Computed values

1. CoNi4 (C2/m, no. 12): DFT (PBEsol) minimum distance between any two atoms 2.436 angstrom
2. CaCo4In6 (I-42m, no. 121), (001)-oriented surface, 9.5 Å thin film: hybrid DFT (HSE06) (remark: doubtful) degree of spin polarisation around EF 18.55 %
3. NaAg2AsO4 (I-42m), Si substituting for As, 1 in 4: hybrid DFT (HSE06) (remark: doubtful: a hybrid seldom loses a moment, so this one has probably kept a false state from its start) calculated largest gap near EF 1.905 eV, calculated energy of the lowest unoccupied state relative to the highest occupied state 0.000 eV, total magnetic moment per cell 0.000 μ_B, maximum site-projected spin moment 0.000 μ_B
4. GaAl5N4P2 (P3m1), neutral N vacancy (site 1 of 4), 36-atom cell: r²SCAN0 calculated energy of the lowest unoccupied state relative to the highest occupied state 0.000 eV
5. HfZrTi6Ge4 (Amm2, no. 38): DFT (PBEsol) (remark: doubtful: it relaxed to a cell whose proportions differ from the given one's by over 8%) N(E) within ~0.4 eV of EF 0.914 states/eV per atom, maximum phonon frequency at Γ (simulation cell) 341.7 cm-1, ΔE_mix vs. I4mm ZrTi3Ge2 and I4mm HfTi3Ge2 0.099 meV/atom
6. CrB-type YSi (Cmcm), (001) surface, 17.1 Å film: DFT-LDA N(E) within ~0.2 eV of EF 0.605 states/eV per atom
7. Hf4RuRh3 (I4/mmm, no. 139), (100)-oriented surface, 9.0 Å thin film: DFT-LDA N(E) within ~0.2 eV of EF 0.591 states/eV per atom
8. kullerudite (NiSe2): PBEsol+DMFT largest persistent d-electron local moment in the paramagnet 0.242 μ_B, maximum short-time (τ = 0) d-shell moment 1.085 μ_B, mass enhancement m*/m 1.472
9. Pd4Ag3Ga (I4/mmm, no. 139), (100)-oriented surface, 4.2 Å thin film: hybrid DFT (HSE06) (remark: doubtful: it includes the strain energy of another functional's geometry) γ_surf 1.02 J m⁻²
10. Pb5SSe3Te (Cm, no. 8): hybrid DFT (HSE06) unit cell dimension a 14.52 angstrom, b-axis lattice constant 4.379 angstrom, unit-cell parameter c 10.76 angstrom, ρ_calc 7.987 g cm⁻³, average distance from each atom to its closest neighbor 3.034 angstrom, interaxial angle β in the conventional cell 119.5 °
11. Ba4Ta2O9 (P63/m), H substituting for O (5-fold site), 1 in 18: hybrid DFT (HSE06) unit cell dimension a 6.107 angstrom, unit-cell parameter c 16.19 angstrom, average nearest-neighbor distance at the 2-coordinate dopant site 2.153 angstrom, volume change per atom -0.874 %
12. Mg3Zn3S4Se2 (P3m1, no. 156), P dopant on a S site (site 3 of 4), x_P = 6.25%: DFT (r2SCAN) (remark: doubtful: the moment doesn't fit the electron count, so bands are partly filled on this k-mesh) total magnetic moment per cell 0.796 μ_B, maximum site-projected spin moment 0.268 μ_B
13. alpha-PbO (P4/nmm), Lu substituting for Pb, 1 in 16: rVV10 (remark: doubtful: the moment doesn't fit the electron count, so bands are partly filled on this k-mesh) calculated largest gap near EF 1.396 eV, calculated energy of the lowest unoccupied state relative to the highest occupied state 0.000 eV; vs expt.: undoped PbO (tetragonal alpha-PbO, P4/nmm): band gap 1.9 eV (optical measurement)
14. SnGe3S2Se2 (R3m), (11-20) surface, 9.8 Å film: DFT-LDA valence band maximum below the vacuum level 4.71 eV
15. Hf2IrRhAs2 (P-4m2, no. 115): hybrid DFT (HSE06) (remark: doubtful: it includes the strain energy of another functional's geometry) ΔE_mix vs. F-43m HfRhAs and F-43m HfIrAs -0.995 meV/atom
16. L12 Ni3Sn (Pm-3m, no. 221), Nb dopant on a Sn site, 1-in-8 replacement: DFT (PBEsol) N(E) within ~0.4 eV of EF 0.619 states/eV per atom